When Na2WO4 in Cmcm is calculated with B3LYP, the computed band gap is 6.34 eV.
We ran r2SCAN meta-GGA on HgSbS2 in R-3m and found that its electronic DOS in a window of about ±0.2 eV centered on the Fermi energy is 0.480 states/eV per atom and its Fermi-surface average of vF is 6.380 10⁵ m/s.
We ran WC on TaMoS2Te2 in P3m1 and found that its electronic DOS in a window of about ±0.2 eV centered on the Fermi energy is 0.583 states/eV per atom.
When a 2D slab of Ga2SeS is calculated with DFT-LDA, the lowest optical phonon frequency at Γ (imaginary shown as negative) is 60.39 cm⁻¹.
We ran DFT (PBE) on NaBiTi2O6 in R3 (at 4 GPa) and found that its effective mass of electrons is 1.21 m_e.
When Bi2Te2S in R-3m (+1.6% (0001) biaxial strain) is calculated with PBE+D3(BJ), the length of lattice vector a is 4.310 Å, the cell length c is 28.76 Å, the density ρ is 7.593 g/cm³, the avg. NN distance rNN is 3.021 Å, the minimum first-shell distance around Bi is 3.003 Å and the longest Bi bond length in the first coordination shell is 3.048 Å. When unstrained Bi2Te2S (tetradymite, R-3m) is measured, a = 4.238, c = 29.589 Å and the density is 7.4 g/cm³ (specific gravity of mineral).
When YGaO3 in C2/m is calculated with DFT (PBEsol) (remark: without LO-TO splitting), the highest Γ-point phonon frequency is 667 cm⁻¹.
When Zn2HfGeO6 in R3 is calculated with DFT (PBEsol), the mean atomic volume is 10.5 Å3/atom.
We ran r2SCAN meta-GGA on Sn2Si2CGe3 in R3m and found that its electronic DOS in a window of about ±0.2 eV centered on the Fermi energy is 0.158 states/eV per atom.
We ran DFT (PBEsol) on InBNAs in R3m and found that its electronic DOS in a window of about ±0.2 eV centered on the Fermi energy is 0.039 states/eV per atom, its G_VRH is 65.94 GPa, its modulus of elasticity (Hill average) is 167.4 GPa, its c11 is 225.2 GPa, its c12 is 66.21 GPa and its c13 is 54.27 GPa.
We ran MACE-MPA-0 (machine-learned potential) on NdAuAl in P63/mmc and found that its G_VRH is 33.00 GPa, its modulus of elasticity (Hill average) is 85.73 GPa, its νH is 0.299, its polycrystalline P-wave velocity is 3.583 km/s, its polycrystalline shear wave velocity is 1.919 km/s and its Debye characteristic temperature from elastic data is 225.2 K.
When vacancy-ordered double perovskite Cs2TiCl6 (at 3 GPa) is calculated with GW (G₀W₀@PBEsol), the computed minimum direct energy gap is 4.622 eV.
When Hf2TiC2N in P3m1 is calculated with DFT (PBE), the electronic DOS in a window of about ±0.2 eV centered on the Fermi energy is 0.216 states/eV per atom, the isotropically averaged Drude plasma energy is 4.853 eV, the intraband plasma frequency ωp (E ∥ ab) is 5.215 eV, the ħω_p,c is 4.032 eV, the ρ × λ (directional average) is 14.68 10⁻¹⁶ Ω m² and the ab-plane ρ × λ is 12.70 10⁻¹⁶ Ω m².
When CuAu-ordered GaInP2 in P-4m2 is calculated with MACE-MPA-0 (machine-learned potential) (remark: without LO-TO splitting), the highest Γ-point phonon frequency is 326 cm⁻¹. In experiments on GaInP2 (alloy, F-43m), the highest zone-centre phonon is 372 cm⁻¹ (infrared transmission).
We ran SCAN on B2 RhAl in Pm-3m (remark: doubtful) and found that its Fermi-surface average of vF is 5.496 10⁵ m/s.
When Co4HfZrSi4 in Cmmm (applied [001]–[100] shear of +6.75%) is calculated with DFT (PBEsol), the electronic DOS in a window of about ±0.2 eV centered on the Fermi energy is 0.540 states/eV per atom, the total energy per atom referenced to zero strain is 17.69 meV atom⁻¹ and the σ_shear is 6.331 GPa.
We ran revPBE on a 2D slab of HfS2 and found that its computed band gap is 1.23 eV.
When Sn3Si4C5Ge2 in Cm is calculated with MACE-MPA-0 (machine-learned potential), the formation energy from the elements is 0.30 eV per atom.
We ran rSCAN on CaGa in Cmcm (remark: doubtful: it includes the strain energy of another functional's geometry) and found that its formation energy from the elements is -0.53 eV per atom.
When K4ZnP2 in R-3m (applied [0001]–[1-100] shear of +3%) is calculated with DFT (PBE), the total energy per atom referenced to zero strain is 0.507 meV atom⁻¹ and the σ_shear is 0.157 GPa.
We ran PET-OMAD-S (machine-learned potential) on B2 YRh in Pm-3m (uniaxially strained by -1.5% along [001]) and found that its mean atomic volume is 19.2 Å3/atom. As measured, unstrained YRh (Pm-3m) has a volume of 19.77 Å³/atom (diffraction).
When NiPtTe2 in P-3m1 is calculated with r2SCAN meta-GGA (remark: doubtful: it includes the strain energy of another functional's geometry), the formation energy from the elements is -0.17 eV per atom.
When In4P3As in Cm (+0.5% (001) biaxial strain) is calculated with rSCAN, the effective mass of electrons is 0.06 m_e.
We ran rev-vdW-DF2 on GeF2 in P212121 and found that its formation energy from the elements is -2.18 eV per atom. Experiment gives it a formation enthalpy of -157.3 kcal/mol (single crystal, 298 K, fluorine bomb calorimetry).